Simulation summary

P1 Pt1 Ru1 in #216 | LDA | electronic DOS in a window of about ±0.2 eV centered on the Fermi energy 0.332 states/eV per atom | mean Fermi velocity ⟨vF⟩ 8.668 10⁵ m/s
Al4 Ni1 Pt2 Ru1 in #65 | r2SCAN | ΔHf -0.90 eV/atom
Br1 Cl1 H4 Hg2 N2 in #25, -2.4% biaxial strain in the (001) plane | r2SCAN | atomic volume 15.8 Å^3/atom
Pd4 Rh5 in #139 | MACE-MPA-0 (machine-learned potential) | bulk elastic modulus 203 GPa
In1 Sb1 Se3 in #36 | PBEsol0 | calculated direct band gap 2.004 eV [experiment: In1 Sb1 Se3 (Pnma): band gap = 0.92 eV (optical measurement)]
Ni5 Rh4 Ru1 in #156 | PET-OMat-S (machine-learned potential) | Hill shear modulus 88.70 GPa | Young's modulus E in the Hill approximation 234.7 GPa | C11 367.6 GPa | C12 161.8 GPa | C13 142.5 GPa | C33 361.8 GPa
Pb5 S5 Se2 Zn2 in #8 | r2SCAN | CBM effective mass 0.40 m_0
Al1 Lu4 Mg3 in #123, -1.2% biaxial strain in the (001) plane | r2SCAN | strain perpendicular to the (001) plane 1.650 %
Cs2 Hg1 Se2 in #12 | HSEsol | calculated energy band gap 2.44 eV [experiment: Cs2 Hg1 Se2 (Pbam): band gap = 2.9 eV (powder, diffuse reflectance)]
Bi2 Hf1 O6 Pb1 in #146 | HSE06 | threshold energy for strong absorption (10 per micrometer) 3.833 eV | reflectivity R(λ = 589 nm) 16.04 % | refractive index n (λ = 589 nm) 2.336 | imaginary part of the refractive index at 589 nm 0.000 | refractive index n (λ = 193 nm) 2.754 | imaginary part of the refractive index at 193 nm 1.411
Sr2OTe in P4/nmm, at 6 GPa | PBEsol | atomic volume 23.9 Å^3/atom
HT-TiPtGe in Pnma, -1.5% biaxial strain in the (001) plane | BLYP | calculated energy band gap 0.00 eV
C5 Fe1 Te5 in #15 | rVV10 (remark: without LO-TO splitting) | highest optical phonon frequency at Γ 1027 cm-1
Mg1 Se4 Tl2 in #111 | PBEsol | ΔHf -0.43 eV/atom
Ba1 Ca3 H4 Mg4 P4 in #107 | r2SCAN | Hill shear modulus 28.33 GPa | Young's modulus E in the Hill approximation 70.40 GPa | C11 99.12 GPa | C12 32.51 GPa | C13 27.81 GPa
Ba2 Cu2 La2 S3 Se3 in #6, +1.5% biaxial strain in the (001) plane | PBEsol | strain energy 3.790 meV per atom | mean in-plane stress σ∥ (positive = tensile) 1.519 GPa